Simulation summary

DD-r2SCANH predicts that NaAlSi3O8 [P-4] has a difference between the lowest direct and fundamental band gaps (E_dir − Eg) in DD-r2SCANH of 0.00 eV.

DFT-r2SCAN gives Hf2Ni2Bi [P4/mbm] a density ρ of 13.00 g/cc, an energy above the convex hull of competing phases of 67 meV atom⁻¹, an E_coh per atom of 5.23 eV atom⁻¹ and a density of states at the Fermi energy of 0.34 per eV per atom.

Experimentally, TlMo6S8 (R-3) has a band gap of 0 eV (Mo6PbS8 type, a metal, no gap). DFT-r2SCAN predicts that TlMo6S8 [R-3] has a calculated band-gap energy of 0.0 eV.

DFT-HSE06 gives monoclinic La2GaAlO6 [P21/c, #14] a calculated smallest direct gap of 5.55 eV.

DFT-HSE06 predicts that LiAuO2 [C2/m] has a calculated smallest direct gap of 3.36 eV.

DFT-HSE06 gives monoclinic Zr3Se4S2 [C2/m, #12] a calculated band-gap energy of 1.3 eV.

When AgAlS2 (P3m1) is measured, the volume is 18.14 Å³/atom (diffraction). r2SCANh predicts that trigonal AgAlS2 (silver aluminum sulfide) [P3m1, #156] has a mean atomic volume of 18 Å³/atom.

In the lab, NaFeO2 (R-3m) shows a saturation moment per atom of 1.25 μB (in a saturating field, pulsed-field magnetization to 25 T). BEEF-vdW predicts that orthorhombic NaFeO2 (sodium ferrite) [Ima2, #46] has a net spin moment of 0.0 μ_B/atom.